First-principles data

Calculations on Ta2HfMoP4 (P3m1, No. 156) with GGA-PBEsol yield a B0 of 199 GPa.
With PBEsol+D3(BJ), we obtain for S (P4_2/mnm, No. 136) (remark: doubtful: it relaxed to a cell whose proportions differ from the given one's by over 8%) a cell volume per atom of 18.7 Å³/atom. When S (Fddd) is measured, the volume is 25.76 Å³/atom (298 K, diffraction).